Simulation summary

compound  space group  system  functional  remark  result  experimental value
Al2PAs  R3m  (11-20) surface, 17.7 Å film  PBE+D3  -  electron affinity (EA) 4.39 eV  -
tetragonal ordered ZnInSe1.5S0.5  P4/mmm  -  r²SCAN+rVV10  -  cell volume per atom 20.9 Å³ per atom  -
rhombohedral PdNiSi4  R-3m  neutral palladium vacancy, 24-atom supercell, referenced to the pure elements  PET-OMat-S (machine-learned potential)  doubtful: it relaxed to a cell whose proportions differ from the given one's by over 8%  defect formation energy 1.93 eV  -
monoclinic ordered Ba0.25Sr0.75ZrO3  Pm  -  PBE  -  mixing energy relative to SrZrO3 and BaZrO3 in the Pnma structure 7.515 meV per atom  -
rhombohedral Al2CS  R3m  nitrogen replacing carbon, ε_biaxial = -2%, strain plane (0001) in the ordered-cell basis, doping level 1/7  LDA  doubtful  net spin magnetization integrated over the cell 0.003 μB; largest atomic spin magnetic moment 0.000 μB  -
B1 ZnO  -  (001) slab, 19.2 Å thin film  PBEsol  -  electron affinity (EA) 4.35 eV  ZnO (P63mc): electron affinity 4.2 eV (approximate)
triclinic ordered Si0.5Ge0.5  P1  boron replacing silicon (site 3 of 6), on 1 of 12 sublattice sites  PBE  -  unit-cell parameter a 3.908 Å; unit-cell parameter b 6.782 Å; c lattice constant 10.40 Å; average nearest-neighbor distance at the 4-coordinate dopant site 2.137 Å; relative variation of the volume per atom -3.696 %  -
Ta2NbC3  Fmmm  -  LDA  -  density of states within about 0.4 eV of the Fermi energy 0.313 states/eV per atom  -
CdMgTe2  P3m1  (11-20) surface, 6.9 Å film  r²SCAN  -  electron affinity (EA) 3.24 eV  -
orthorhombic TaMo  Cmmm  (100) slab, 11.2 Å thin film  optB88-vdW  -  WF 4.20 eV  -
Nb2CN  P3m1  -  PBE  -  density of states within about 0.4 eV of the Fermi energy 0.643 states/eV per atom  -
GaAlSb2  Cm  (010) surface, 8.2 Å film  PBEsol  -  WF 4.47 eV  -
trigonal Cd6MgHg5S6Te6  P31m  -  PBEsol  -  cell volume per atom 29.4 Å³ per atom  -
monoclinic In6Te2Se3S  Cm  -  HSE06  doubtful: it includes the strain energy of another functional's geometry  mixing energy relative to In6Se5S and In6Te5S in the Cm structure 8.979 meV per atom  -
cubic ordered Sn0.125Si0.875C  F-43m  -  PBE  -  mh* (harmonic average over directions) 0.650 mₑ  -
PdSeS  Pca21  (100) surface, 8.5 Å film  PBE  -  IP 5.10 eV  -
cubic CuNi3  Pm-3m  (111) slab, 6.0 Å thin film  r²SCAN  doubtful: it includes the strain energy of another functional's geometry  γ_surf 1.94 J/m²  -
MnS  Fm-3m  -  PBE  not the ground state  calculated E_gap 0.00 eV  -
tetragonal ZrSiO4  I-4m2  (100) slab, 7.4 Å thin film  HSE06@PBE  -  IP 7.08 eV  -
metacinnabar (HgS)  -  (110) slab, 12.5 Å thin film  HSE03  -  calculated minimum direct band gap 1.048 eV  HgS (F-43m): optical gap 0.54 eV (film, absorption edge from transmission and reflection)
monoclinic TlAlBr4  C2/m  two-dimensional (2D) nanosheet, 1-layer slab  rev-vdW-DF2  -  mh* (harmonic average over directions) 0.636 mₑ  -
triclinic ordered Ga0.2Al0.8As0.2Sb0.8  P1  -  PBE  doubtful: it relaxed to a cell whose proportions differ from the given one's by over 8%  compression modulus 51 GPa  -
trigonal In3NPSb  P3m1  (11-20) slab, 8.1 Å thin film  r²SCAN  -  calculated minimum direct band gap 0.324 eV  -
cubic Na2S  Fm-3m  (110) slab, 6.8 Å thin film  MACE-MPA-0+D3(BJ) (machine-learned potential)  -  γ_surf 0.64 J/m²  -
ferroelectric LiTaO3  R3c  neutral lithium vacancy, 40 atoms/cell  PBEsol  -  average outward movement of the atoms coordinating the defect site 0.107 Å; largest displacement of a host atom 0.137 Å  -
orthorhombic ordered AlP0.75As0.25  Amm2  -  PBE+D3  doubtful: it includes the strain energy of another functional's geometry  formation energy per atom -0.59 eV atom⁻¹  -
Au2InSb  P21/m  (100) surface, 11.2 Å film  WC  doubtful: it includes the strain energy of another functional's geometry  γ_surf 0.61 J/m²  -
orthorhombic ordered Al0.25In0.5Ga0.25Te  I222  -  PET-MAD-S 1.6 (machine-learned potential)  -  Γ-point frequency of the computational cell's topmost phonon branch 209.2 cm⁻¹  -
Al2NP  R3m  (11-20) surface, 8.6 Å film  HSE06+D3(BJ)  -  calculated E_gap 1.43 eV  -
Al5PAs4  Imm2  -  LDA  doubtful: it includes the strain energy of another functional's geometry  formation energy per atom -0.49 eV atom⁻¹  -
ordered GeS0.5Se0.5  -  indium replacing germanium (next to 2 S and 1 Se) in a sheet, on 1 of 16 sublattice sites  HSEsol  doubtful  IP 4.48 eV  -
B2 RuTi  Pm-3m  (110) slab, 10.8 Å thin film  PET-OMat-S (machine-learned potential)  -  γ_surf 2.52 J/m²  -